1T-PdSe₂ by OFR2 -> computed electronic band gap 0.00 eV [expt.: PdSe2 (layered pentagonal, Pbca): band gap 0.5 eV (optical transmission and reflection)]
CaLaY2Te4 [P2/m], +1.6% uniaxial strain along [001] by HSE06 -> computed electronic band gap 0.00 eV
MnP-type IrSi by r2SCAN -> atomic volume 14.2 Å³ per atom [expt.: volume 13.99 Å³/atom (diffraction)]
chloranil (C₆Cl₄O₂) by HSE06+D3 -> distance from oxygen to the closest atom in its first coordination shell 1.212 Å, first-shell O bond distance (max.) 1.212 Å